formula	symmetry	case	experimental value	method	result
K2CdP2O7	C2/c	-	volume 13.78 Å³/atom (diffraction)	r2SCAN	volume 13.9 Å³ per atom
Sm2O3	Cmc21	-	-	a learned potential, on slabs that it relaxed and DFT didn't	mean surface energy of the equilibrium shape, from slabs that a learned potential relaxed and DFT didn't 1.25 J/m²; share of the equilibrium shape on its main form of face, from slabs that a learned potential relaxed and DFT didn't 30 %; flatness of the equilibrium shape, from slabs that a learned potential relaxed and DFT didn't 1.02; elongation of the equilibrium shape, from slabs that a learned potential relaxed and DFT didn't 1.01; sphericity of the equilibrium shape, from slabs that a learned potential relaxed and DFT didn't 0.94
NiAs-type IrTe	-	-	-	PBE	formation energy 0.10 eV per atom
(0001)-oriented hexagonal Ir1 Li1 surface	P-6m2	another cut of the same face	-	PBE	surface energy 1.68 J/m²